DFT results

compound  symmetry  system  functional  remark  result  observed
CoAl₅  P3̄m1  Pb replacing Al (Pb_Al) (site 2 of 3), 1 in 20  DFT (PBEsol)  -  a 2.850 angstrom; cell parameter along the c axis 13.06 angstrom; mean distance between the dopant and its 3 nearest neighbours 2.626 angstrom; atomic volume change ΔΩ/Ω_0 3.732 %  -
WAlO₄  C2/m  Ta replacing Al (Ta_Al), 16.7% Ta  r2SCAN meta-GGA  -  a 9.215 angstrom; lattice parameter b 5.718 angstrom; cell parameter along the c axis 4.630 angstrom; mean distance between the dopant and its 6 nearest neighbours 1.966 angstrom; atomic volume change ΔΩ/Ω_0 2.657 %  -
Ca₂MnSe₃  Cmcm  Cu replacing Mn (Cu_Mn), 1 in 6  r2SCAN meta-GGA  -  a 4.062 angstrom; lattice parameter b 13.37 angstrom; cell parameter along the c axis 11.25 angstrom; mean distance between the dopant and its 4 nearest neighbours 2.475 angstrom; atomic volume change ΔΩ/Ω_0 -1.524 %  -
Hf₅Co₂Sb  Fmmm  Sc replacing Hf (Sc_Hf) (3-fold site), 1 in 20  r2SCAN meta-GGA  -  a 9.883 angstrom; lattice parameter b 9.855 angstrom; cell parameter along the c axis 12.72 angstrom; mean distance between the dopant and its 3 nearest neighbours 2.713 angstrom; atomic volume change ΔΩ/Ω_0 -0.141 %  -
Y2Pt4InGa  P-3m1  -  r2SCAN meta-GGA  -  a 4.446 angstrom; cell parameter along the c axis 9.094 angstrom  -
ordered AlP₀.₅Sb₀.₅  Pmc2₁  Zn replacing Al (Zn_Al) (site 2 of 2), 1 in 16  r2SCAN meta-GGA  -  a 4.033 angstrom; lattice parameter b 7.174 angstrom; cell parameter along the c axis 6.782 angstrom; mean distance between the dopant and its 4 nearest neighbours 2.521 angstrom; atomic volume change ΔΩ/Ω_0 -0.387 %  -
KInCl₃  R3̄  -  r2SCAN meta-GGA  -  a 7.800 angstrom; cell parameter along the c axis 17.80 angstrom  -
K₂LiGaAs₂  Cmce  -  HSE06 hybrid DFT  -  a 12.46 angstrom; lattice parameter b 15.41 angstrom; cell parameter along the c axis 6.232 angstrom; crystallographic density D_x 3.382 g/cm³; mean distance to the closest neighbouring atom 2.828 angstrom; smallest interatomic separation 2.537 angstrom  a = 12.445, b = 15.243, c = 6.232 Å (diffraction, on the paper's own axes)
Ba₂MgPd₄Sb₃  P4̄m2  -  r2SCAN meta-GGA  -  a 4.704 angstrom; cell parameter along the c axis 10.85 angstrom  -
Ba3MgAg2  P4/mmm  Pt substituting for Ag, 1 in 8  r2SCAN meta-GGA  -  a 4.086 angstrom; cell parameter along the c axis 12.84 angstrom; mean distance between the dopant and its 8 nearest neighbours 3.399 angstrom; atomic volume change ΔΩ/Ω_0 -2.029 %  -
YRh₂NiB  P2/m  Cu replacing Ni (Cu_Ni), 1 in 6  DFT (PBEsol)  -  a 3.974 angstrom; lattice parameter b 4.155 angstrom; cell parameter along the c axis 4.155 angstrom; mean distance between the dopant and its 2 nearest neighbours 2.040 angstrom; atomic volume change ΔΩ/Ω_0 0.570 %  -
Mn2CoNi9  P4/mmm  V substituting for Mn, 1 in 8  r2SCAN meta-GGA  doubtful  a 3.521 angstrom; cell parameter along the c axis 10.63 angstrom; mean distance between the dopant and its 12 nearest neighbours 2.484 angstrom; atomic volume change ΔΩ/Ω_0 -0.050 %  -
rutile GeO₂  -  Rh replacing Ge (Rh_Ge), 1 in 16  r2SCAN meta-GGA  -  a 4.415 angstrom; cell parameter along the c axis 2.888 angstrom; mean distance between the dopant and its 6 nearest neighbours 1.956 angstrom; atomic volume change ΔΩ/Ω_0 0.824 %  -
SrZrTeO₆  P312  Ti replacing Zr (Ti_Zr), 1 in 6  r2SCAN meta-GGA  -  a 5.377 angstrom; cell parameter along the c axis 5.289 angstrom; mean distance between the dopant and its 6 nearest neighbours 1.979 angstrom; atomic volume change ΔΩ/Ω_0 -1.070 %  -
Fe13Si3  Pm-3m  Os substituting for Fe (site 3 of 4), 1 in 26  DFT (PBEsol)  -  a 5.562 angstrom; mean distance between the dopant and its 8 nearest neighbours 2.438 angstrom; atomic volume change ΔΩ/Ω_0 1.183 %  -
SrZnBi₂  I4/mmm  -  r2SCAN meta-GGA  -  a 4.562 angstrom; cell parameter along the c axis 23.05 angstrom  a = 4.64, c = 21.96 Å (D023)
MgZnGe₃O₈  Cm  -  r2SCAN meta-GGA  -  a 9.845 angstrom; lattice parameter b 5.691 angstrom; cell parameter along the c axis 4.906 angstrom  -
Zr₄ZnGaC₂  P6̄m2  Ta replacing Zr (Ta_Zr) (site 1 of 2), 1 in 16  r2SCAN meta-GGA  -  a 3.313 angstrom; cell parameter along the c axis 14.16 angstrom; mean distance between the dopant and its 3 nearest neighbours 2.163 angstrom; atomic volume change ΔΩ/Ω_0 -1.245 %  -
monoclinic HfO₂  P2₁/c  Y replacing Hf (Y_Hf), 25% Y  DFT (PBEsol)  -  a 5.209 angstrom; lattice parameter b 5.216 angstrom; cell parameter along the c axis 5.307 angstrom; mean distance between the dopant and its 7 nearest neighbours 2.266 angstrom; atomic volume change ΔΩ/Ω_0 5.002 %  -
TiTaCo2Al2  Pm  -  r2SCAN meta-GGA  -  a 2.925 angstrom; lattice parameter b 4.255 angstrom; cell parameter along the c axis 6.798 angstrom; crystallographic density D_x 8.053 g/cm³; mean distance to the closest neighbouring atom 2.482 angstrom; mean separation ⟨d⟩ between tantalum and its 12 closest neighbors 2.783 angstrom  -
InAl₈  I4/mmm  -  r2SCAN meta-GGA  -  a 8.746 angstrom; cell parameter along the c axis 4.006 angstrom; crystallographic density D_x 3.584 g/cm³; mean distance to the closest neighbouring atom 2.799 angstrom; smallest interatomic separation 2.754 angstrom  -
La₂PdCu₃Ge₄  P4̄m2  -  r2SCAN meta-GGA  -  a 4.312 angstrom; cell parameter along the c axis 9.930 angstrom  -
AlB₂N₃  P4̄m2  -  r2SCAN meta-GGA  -  a 2.710 angstrom; cell parameter along the c axis 11.87 angstrom  -
Ga2SeTe2  Cm  Sb substituting for Te, 1 in 14  r2SCAN meta-GGA  -  a 7.274 angstrom; lattice parameter b 12.15 angstrom; cell parameter along the c axis 4.143 angstrom; mean distance between the dopant and its 3 nearest neighbours 2.638 angstrom; atomic volume change ΔΩ/Ω_0 -0.640 %  -
HfTi₆SiC₄  P6̄m2  Zr replacing Ti (Zr_Ti) (site 2 of 3), 1 in 24  r2SCAN meta-GGA  -  a 3.081 angstrom; cell parameter along the c axis 18.90 angstrom; mean distance between the dopant and its 3 nearest neighbours 2.225 angstrom; atomic volume change ΔΩ/Ω_0 1.008 %  -
ordered In₀.₆₂₅Ga₀.₃₇₅P  Cm  Se replacing P (Se_P) (site 5 of 8), 1 in 24  r2SCAN meta-GGA  -  a 7.064 angstrom; lattice parameter b 4.076 angstrom; cell parameter along the c axis 26.73 angstrom; mean distance between the dopant and its 4 nearest neighbours 2.701 angstrom; atomic volume change ΔΩ/Ω_0 1.234 %  -
SrMnF5  C2/c  S substituting for F (site 1 of 3), 1 in 20  r2SCAN meta-GGA  not the ground state  a 9.510 angstrom; lattice parameter b 6.512 angstrom; cell parameter along the c axis 8.231 angstrom; mean distance between the dopant and its 2 nearest neighbours 2.358 angstrom; atomic volume change ΔΩ/Ω_0 -2.856 %  -
TaNbC2  P4/nmm  -  r2SCAN meta-GGA  -  a 3.163 angstrom; cell parameter along the c axis 8.940 angstrom  -
Hf3SSe3Te2  Cm  -  r2SCAN+D3(BJ)  -  a 14.27 angstrom; lattice parameter b 3.805 angstrom; cell parameter along the c axis 9.316 angstrom; crystallographic density D_x 7.310 g/cm³; mean distance to the closest neighbouring atom 2.660 angstrom; cell angle beta (conventional cell) 107.8 °  -
Sn₂Mo₂S₅Se₃  Cm  -  HSE06+D3  -  a 13.20 angstrom; lattice parameter b 3.399 angstrom; cell parameter along the c axis 12.22 angstrom; crystallographic density D_x 5.166 g/cm³; mean distance to the closest neighbouring atom 2.445 angstrom; cell angle beta (conventional cell) 104.3 °  -
Ti₅Nb₅Mo₂  C2/m  -  r2SCAN meta-GGA  -  a 9.710 angstrom; lattice parameter b 4.612 angstrom; cell parameter along the c axis 9.830 angstrom  -
Ta₂V₃Mo  R3̄m  -  r2SCAN meta-GGA  -  a 5.098 angstrom; cell parameter along the c axis 12.33 angstrom  -